IrMnZrGe (F-43m, No. 216); DFT (LDA); νH: 0.348; longitudinal sound velocity vl (polycrystalline): 5.288 km/s; speed of sound (shear waves, polycrystal): 2.553 km/s; θD^el: 352.4 K
TaGd6O12 (R-3, No. 148); DFT-HSE06; largest on-site spin moment: 6.837 μ_B
NiGaF6 (R-3), no spin; DFT (LDA) (remark: doubtful: it includes the strain energy of another functional's geometry); energy with respect to the ferromagnetically initialized state: 183.4 meV per Ni atom
PdRuP (F-43m, No. 216); PET-OMat-S (machine-learned potential); heat of formation: -0.49 eV/atom
pyrite-type SiN2, under biaxial strain of +1.2% in the (001) plane; GFN1-xTB (tight binding); theoretical Eg (direct): 6.891 eV
C5H6IN3O2 (P212121); rVV10; V/N: 12.0 Å³ per atom; vs experiment: volume = 12.28 Å³/atom (173 K, diffraction)
InCoRh2 (I4/mmm, No. 139); DFT-r2SCAN (remark: doubtful: the cell isn't fully relaxed); min. optical phonon freq. at Γ (imag. as negative): 166.8 cm-1
V3Si5C8 (P3m1, No. 156); PET-OMat-S (machine-learned potential); heat of formation: 0.00 eV/atom